crystal  space group  case  theory  remark  result  lab value
V3Al2C  P4_132, no. 213  substitutional B impurity at the C site, 25% B-doped  r2SCAN  -  a-axis length 6.664 Å; ⟨dNN⟩ (dopant site, 6-fold coordination) 2.141 Å; volume change per atom 1.110 %  -
Ag2HgSnS2Te2  Fmm2, no. 42  -  r2SCAN  -  a-axis length 8.486 Å; cell parameter along the b axis 8.909 Å; unit cell dimension c 12.34 Å  -
ordered AgIn0.5Al0.5Te2  I-4, no. 82  substitutional Pb impurity at the Ag site (site 1 of 2), 1 out of 10  r2SCAN  -  a-axis length 6.507 Å; unit cell dimension c 12.59 Å; ⟨dNN⟩ (dopant site, 4-fold coordination) 3.112 Å; volume change per atom 2.941 %  -
Ni2InGa2  P-3m1  -  r2SCAN  -  a-axis length 4.245 Å; unit cell dimension c 4.838 Å; volumetric mass density 8.173 g/cm³; mean nearest-neighbour (NN) spacing 2.415 Å; shortest interatomic distance 2.380 Å  -
BaNbNiAs2  I-4m2, no. 119  substitutional Sb impurity at the As site, 1 out of 10  r2SCAN  -  a-axis length 4.052 Å; unit cell dimension c 13.80 Å; ⟨dNN⟩ (dopant site, 4-fold coordination) 2.662 Å; volume change per atom 1.848 %  -
In4Al3AsSb6  Cm, no. 8  -  PBEsol  -  a-axis length 19.33 Å; cell parameter along the b axis 4.449 Å; unit cell dimension c 10.90 Å  -
Zr3GeO8  I-42m, no. 121  substitutional Ru impurity at the Zr site (8-fold site), 1 out of 6  r2SCAN  -  a-axis length 5.013 Å; unit cell dimension c 10.32 Å; ⟨dNN⟩ (dopant site, 8-fold coordination) 2.180 Å; volume change per atom -1.928 %  -
Mg4Ag3Ga  P4/mmm, no. 123  substitutional Zn impurity at the Ag site (site 2 of 2), 1 out of 12  r2SCAN  doubtful: the k-mesh, or the interpolation on it, may be too coarse  a-axis length 3.311 Å; unit cell dimension c 13.21 Å  -
Ca2SnO4  Pbam  -  PBEsol  -  a-axis length 5.729 Å; cell parameter along the b axis 9.665 Å; unit cell dimension c 3.264 Å  a = 5.754, b = 9.702, c = 3.266 Å (diffraction, on the paper's own axes)
ordered Cd0.4Zn0.6Se  Cm, no. 8  substitutional Li impurity at the Zn site (site 1 of 2), 1 out of 9  r2SCAN  -  a-axis length 7.145 Å; cell parameter along the b axis 20.78 Å; unit cell dimension c 4.113 Å; ⟨dNN⟩ (dopant site, 4-fold coordination) 2.514 Å; volume change per atom -0.112 %  -
BeZnSi2P4  I-4, no. 82  substitutional Sb impurity at the Zn site, 1 out of 4  r2SCAN  -  a-axis length 5.279 Å; unit cell dimension c 10.42 Å; ⟨dNN⟩ (dopant site, 4-fold coordination) 2.637 Å; volume change per atom 2.216 %  -
Zr3O  P6_322, no. 182  substitutional Cl impurity at the O site, 1 out of 6  r2SCAN  -  a-axis length 5.695 Å; unit cell dimension c 5.284 Å; ⟨dNN⟩ (dopant site, 6-fold coordination) 2.474 Å; volume change per atom 3.290 %  -